ω-Ti by DFT-LDA → mean atomic volume 16 Å^3/atom [experimental value: Ti (P63/mmc): volume 17.66 Å³/atom (diffraction)]
Na3As-type Na3Sb by GGA-PBEsol → hole effective mass (harmonic mean over directions) 0.184 m_0
KH (space group Fm-3m) by GGA-PBEsol → c44 10.08 GPa, isotropic Poisson ratio (VRH) 0.199, longitudinal sound velocity vl (polycrystalline) 4.433 km s⁻¹, shear sound speed (polycrystalline) 2.716 km s⁻¹, ΘD (elastic) 318.6 K
zinc-blende GaP (space group F-43m), at 1.5 GPa by r²SCAN → electron band mass 0.32 m_0 [experimental value: GaP (F-43m): electron mass 0.25 m_e (n-type, cyclotron mass, B along [100], pulsed-field cyclotron resonance)]
cadmoselite (CdSe) by MS2 (remark: doubtful: it includes the strain energy of another functional's geometry) → ΔEf -0.6 eV/atom [experimental value: formation enthalpy -136 kJ/mol (α (hexagonal), 298 K)]
RbLuS2 (space group R-3m) by r²SCAN (remark: doubtful: it includes the strain energy of another functional's geometry) → ΔEf -2.1 eV/atom
γ-Mg2O4Si, under biaxial strain of +1.6% in the (001) plane, other dimensions fixed by GGA-PBEsol → ⟨dNN⟩ 1.794 Å, min. O–1NN distance 1.684 Å, first-shell O bond distance (max.) 1.684 Å
KI (space group Fm-3m) by GGA-PBE → hole effective mass (harmonic mean over directions) 1.128 m_0
ordered In0.5Al0.5P (space group P3m1, No. 156) by GGA-PBEsol → ΘD (elastic) 369.7 K
ordered Sc0.5Al0.5N (space group P-4m2, No. 115), +2% (001) biaxial strain by PET-OMAD-S (machine-learned potential) → mean atomic volume 12 Å^3/atom
rock-salt FNa (space group Fm-3m, No. 225) by mBJ (remark: doubtful) → hole effective mass (harmonic mean over directions) 4.410 m_0
gamma-Cu3Sn (space group Fm-3m, No. 225) by GGA-PBEsol → density of states within about 0.2 eV of the Fermi energy 0.211 states/eV per atom, Fermi-surface average of vF 12.42 10⁵ m/s, free-carrier plasma energy averaged over all directions 7.752 eV, direction-averaged ρλ 9.989 10⁻¹⁶ Ω m²